Computed values

r²SCAN run on AlAsGaP in P3m1, #156, S incorporated on the As sublattice (SAs), 1 of 9 replaced finished: lattice parameter a = 3.916 angstrom, unit cell dimension c = 6.473 angstrom, ⟨d⟩ from the doped site to its 4 NNs = 2.449 angstrom, relative change in volume per atom = -0.339 %
r²SCAN run on S₅Se₂Sn₄Te in Cm, #8, Sb incorporated on the S sublattice (SbS) (site 4 of 4), 1 of 10 replaced finished: lattice parameter a = 13.23 angstrom, b-axis lattice constant = 7.828 angstrom, unit cell dimension c = 7.510 angstrom, ⟨d⟩ from the doped site to its 3 NNs = 2.937 angstrom, relative change in volume per atom = 2.357 %
PBEsol run on H₃LuO₃ in P6₃, #173, Sr incorporated on the Lu sublattice (SrLu), 1 of 4 replaced finished: lattice parameter a = 6.229 angstrom, unit cell dimension c = 3.500 angstrom, ⟨d⟩ from the doped site to its 15 NNs = 2.634 angstrom, relative change in volume per atom = 5.085 %
PBE+D3(BJ) run on Ga₄SSe₂Te in P3m1, #156 finished: lattice parameter a = 3.818 angstrom, unit cell dimension c = 15.98 angstrom
PBE run on Ba2AgSi3 in Fddd finished: lattice parameter a = 8.644 angstrom, b-axis lattice constant = 14.98 angstrom, unit cell dimension c = 19.84 angstrom [measured: a = 8.613, b = 14.927, c = 19.639 Å (diffraction, on the paper's own axes)]
PBE run on corundum-type In₂O₃ in R3̄c, #167 finished: lattice parameter a = 5.564 angstrom, unit cell dimension c = 14.72 angstrom, density = 7.008 g cm⁻³, avg. NN distance rNN = 2.151 angstrom, shortest interatomic distance d_min = 2.151 angstrom [measured: a = 5.487, c = 14.51 Å (α, corundum), density = 7.31 g/cm³ (rhombohedral, calculated from the unit cell)]
r²SCAN run on HfSi2 in C2/c, Ge substituting for Si (next to 4 Hf and 4 Si), 1 in 20 finished: lattice parameter a = 3.662 angstrom, b-axis lattice constant = 14.62 angstrom, unit cell dimension c = 3.642 angstrom, ⟨d⟩ from the doped site to its 8 NNs = 2.712 angstrom, relative change in volume per atom = 0.430 %
PBE run on Cl₃Ti, two-dimensional crystal finished: lattice parameter a = 6.097 angstrom, thickness between the outermost atoms = 2.819 angstrom
PBE+D3(BJ) run on InGa3Se3S in P3m1, P substituting for Se (site 1 of 3), 1 in 12 finished: lattice parameter a = 3.806 angstrom, unit cell dimension c = 15.79 angstrom, ⟨d⟩ from the doped site to its 3 NNs = 2.331 angstrom, relative change in volume per atom = -1.421 %
r²SCAN run on SnSi3 in P3m1 finished: lattice parameter a = 4.025 angstrom, unit cell dimension c = 6.687 angstrom, density = 3.592 g cm⁻³, avg. NN distance rNN = 2.421 angstrom, minimum interatomic distance excluding H atoms = 2.362 angstrom
r²SCAN run on GeMg₂O₆Ti in R3, #146, Ga incorporated on the Ge sublattice (GaGe), 1 of 4 replaced finished: lattice parameter a = 5.013 angstrom, unit cell dimension c = 13.84 angstrom, ⟨d⟩ from the doped site to its 6 NNs = 1.995 angstrom, relative change in volume per atom = 0.688 %
PBE run on C₃Ge₂Si₃Sn₂ in R3m, #160, Bi incorporated on the Sn sublattice (BiSn) (3-fold site), 1 of 8 replaced finished: lattice parameter a = 3.648 angstrom, unit cell dimension c = 45.40 angstrom, ⟨d⟩ from the doped site to its 3 NNs = 2.357 angstrom, relative change in volume per atom = 1.570 %
r²SCAN run on Hf3Zr2N5 in C2/m, W substituting for Zr, 1 in 6 finished: lattice parameter a = 5.549 angstrom, b-axis lattice constant = 3.204 angstrom, unit cell dimension c = 13.23 angstrom, ⟨d⟩ from the doped site to its 6 NNs = 2.279 angstrom, relative change in volume per atom = -1.101 %
PBE run on C₂N₃Zr₅ in R3̄m, #166, P incorporated on the C sublattice (PC), x_P = 16.7% finished: lattice parameter a = 3.319 angstrom, unit cell dimension c = 40.48 angstrom, ⟨d⟩ from the doped site to its 6 NNs = 2.498 angstrom, relative change in volume per atom = 2.841 %
LDA run on ClCs in Cmmm, #65, at a (110) biaxial strain of -3% finished: lattice parameter a = 5.453 angstrom, b-axis lattice constant = 5.720 angstrom, unit cell dimension c = 3.856 angstrom
r²SCAN run on zincblende SZn, Se incorporated on the S sublattice (SeS), 1 of 16 replaced finished: lattice parameter a = 5.402 angstrom, ⟨d⟩ from the doped site to its 4 NNs = 2.426 angstrom, relative change in volume per atom = 0.942 %
PBE+D3(BJ) run on AlBNP in P6̄m2, #187 finished: lattice parameter a = 3.163 angstrom, unit cell dimension c = 6.489 angstrom, density = 2.445 g cm⁻³, avg. NN distance rNN = 1.826 angstrom, average distance between P and its 3 nearest neighbours = 1.826 angstrom
r²SCAN run on Br₅K₂Na₃ in I4/mmm, #139, Sr incorporated on the K sublattice (SrK), 1 of 10 replaced finished: lattice parameter a = 4.462 angstrom, unit cell dimension c = 31.27 angstrom, ⟨d⟩ from the doped site to its 6 NNs = 3.039 angstrom, relative change in volume per atom = 1.748 %
PBEsol run on Ge₂Si₂TiZr in C2, #5, Cu incorporated on the Si sublattice (CuSi) (14-fold site), 1 of 12 replaced finished: lattice parameter a = 5.020 angstrom, b-axis lattice constant = 8.559 angstrom, unit cell dimension c = 5.094 angstrom, ⟨d⟩ from the doped site to its 14 NNs = 2.910 angstrom, relative change in volume per atom = 0.249 %
PBEsol run on COTl₂ in P3m1, #156 finished: lattice parameter a = 3.770 angstrom, unit cell dimension c = 5.911 angstrom
r²SCAN run on half-Heusler PtSbSc, Fe incorporated on the Pt sublattice (FePt), 1 of 8 replaced finished: lattice parameter a = 6.343 angstrom, ⟨d⟩ from the doped site to its 8 NNs = 2.707 angstrom, relative change in volume per atom = -0.591 %
PBE+D3(BJ) run on GaIn₃Se₄ in P3m1, #156, Pb incorporated on the In sublattice (PbIn) (site 1 of 3), x_Pb = 16.7% finished: lattice parameter a = 3.963 angstrom, unit cell dimension c = 16.46 angstrom, ⟨d⟩ from the doped site to its 4 NNs = 2.952 angstrom, relative change in volume per atom = -0.922 %
PBE run on NbCo3 in P63/mmc, Ti substituting for Nb, 1 in 6 finished: lattice parameter a = 5.168 angstrom, ⟨d⟩ from the doped site to its 12 NNs = 2.579 angstrom
PBEsol run on AlAs₂GaIn₂P₂ in P1, #1, Zn incorporated on the In sublattice (ZnIn) (site 1 of 4), 1 of 8 replaced finished: lattice parameter a = 4.022 angstrom, b-axis lattice constant = 7.056 angstrom, unit cell dimension c = 14.09 angstrom, ⟨d⟩ from the doped site to its 4 NNs = 2.392 angstrom, relative change in volume per atom = -1.807 %
PBE run on Zn5HgSe2Te4 in P3m1 finished: lattice parameter a = 4.303 angstrom, unit cell dimension c = 21.34 angstrom
PBEsol run on ThGa2 in P6/mmm, Pb substituting for Ga, under -0.75% of biaxial strain in the (0001) plane, 1 in 16 finished: lattice parameter a = 4.188 angstrom, unit cell dimension c = 4.268 angstrom, ⟨d⟩ from the doped site to its 3 NNs = 2.577 angstrom, relative change in volume per atom = 1.094 %
PBE run on PtSi₂Ti in Pmc2₁, #26 finished: lattice parameter a = 3.843 angstrom, b-axis lattice constant = 4.680 angstrom, unit cell dimension c = 6.661 angstrom, density = 8.293 g cm⁻³, avg. NN distance rNN = 2.433 angstrom, shortest interatomic distance d_min = 2.424 angstrom
PBEsol run on Nb4MnC2S4 in P2/m, Br substituting for S (4-fold site), 12.5% Br finished: lattice parameter a = 5.721 angstrom, b-axis lattice constant = 3.291 angstrom, unit cell dimension c = 8.897 angstrom, ⟨d⟩ from the doped site to its 4 NNs = 2.716 angstrom, relative change in volume per atom = 6.856 %
PBEsol run on AlO₄ScZn in R3m, #160, Hg incorporated on the Al sublattice (HgAl), 1 of 4 replaced finished: lattice parameter a = 3.285 angstrom, ⟨d⟩ from the doped site to its 5 NNs = 2.146 angstrom, relative change in volume per atom = 4.496 %
PBE run on Cu₃IrPt₂ in P3m1, #156, Ga incorporated on the Pt sublattice (GaPt) (next to 6 Cu and 6 Pt), x_Ga = 25% finished: lattice parameter a = 2.722 angstrom, unit cell dimension c = 12.98 angstrom, ⟨d⟩ from the doped site to its 12 NNs = 2.666 angstrom, relative change in volume per atom = -0.361 %
PBEsol run on AuIn, (110)-cut slab, ≈8-Å-thick layer finished: lattice parameter a = 2.922 angstrom, b-axis lattice constant = 5.220 angstrom, avg. NN distance rNN = 2.922 angstrom, thickness between the outermost atoms = 5.243 angstrom
PBE run on Al₄AsP₃ in R3m, #160, Sn incorporated on the As sublattice (SnAs), 1 of 4 replaced finished: lattice parameter a = 3.936 angstrom, unit cell dimension c = 39.09 angstrom, ⟨d⟩ from the doped site to its 4 NNs = 2.599 angstrom, relative change in volume per atom = 1.656 %